Q: What does r²SCAN give for a two-dimensional structure of Pb$_{2}$SSe (+1% in-plane biaxial strain) (remark: doubtful)?
A: The direction-averaged hole mass m$_{h}$ (harmonic mean) is 0.212 m0.

Task: estimate the rigid-ion Morse (force field) result for rhombohedral Ge$_{3}$SiO$_{8}$ (space group R-3, no. 148) (under biaxial strain of -1% in the (10-10) plane).
Answer: average volume per atom 8.6 Å^3/atom

Task: estimate the GGA-PBE result for tetragonal CeAgCuGe$_{2}$ (space group I-4m2, no. 119).
Answer: magnetization M 0.14 μ_B/atom

Q: What does GGA-PBEsol give for Ga5Al3N8 (space group Cm) (-1.5% uniaxial strain along [001])?
A: The unit-cell parameter a is 11.59 Å, the b is 3.172 Å, the c-axis length is 10.76 Å, the density ρ is 5.138 g/cm^3, the mean nearest-neighbour (NN) spacing is 1.905 Å and the smallest first-neighbour distance of nitrogen is 1.881 Å.

Q: What does SevenNet-l3i5 (machine-learned potential) give for SnSrTi2O6 (space group P4mm)?
A: The minimum optical phonon frequency ω$_{min}$ at the Γ point (imaginary modes negative) is -77.45 cm-1.

Task: estimate the LAK result for trigonal hafnium disulphide (space group P-3m1, no. 164) (using the PtS$_{2}$ cell parameters).
Answer: density of electronic states g(E) within roughly 0.2 eV on either side of the Fermi level 0.037 states/eV per atom

Q: What does PBE+D3(BJ) give for hexagonal InNbS$_{4}$ (space group P-6m2, no. 187) (under biaxial strain of +0.8% in the (0001) plane)?
A: The average volume per atom is 20.2 Å^3/atom.

Q: What does GGA-PBE give for tetragonal SrCo$_{2}$As$_{2}$ (space group I4/mmm, no. 139)?
A: The density ρ is 6.444 g/cm^3, the mean nearest-neighbour (NN) spacing is 2.515 Å, the unit-cell parameter a is 3.903 Å, the c-axis length is 12.02 Å and the mean bond length between the Co site and its 8 nearest neighbours is 2.544 Å.
As measured, it has a = 3.947, c = 11.773 Å (ThCr2Si2-type body-centred tetragonal, diffraction).

Q: What does MACE-MPA-0 (machine-learned potential) give for monoclinic CoPt$_{2}$NiSi$_{4}$ (space group Pm, no. 6) (under biaxial strain of -3% in the (010) plane)?
A: The average volume per atom is 13.3 Å^3/atom.

Task: estimate the r²SCAN result for a sheet of HfSn2S3Se3.
Answer: average electron effective mass 0.35 m0

Q: What does HSE give for monoclinic MgSc$_{2}$ZrO$_{6}$ (space group P2$_{1}$/c, no. 14)?
A: The calculated electronic band gap is 5.50 eV.

Task: estimate the GGA-PBE result for IrPt2NiAl4 (space group Pmm2) (on the lattice of IrCo2NiAl4).
Answer: calculated electronic band gap 0.00 eV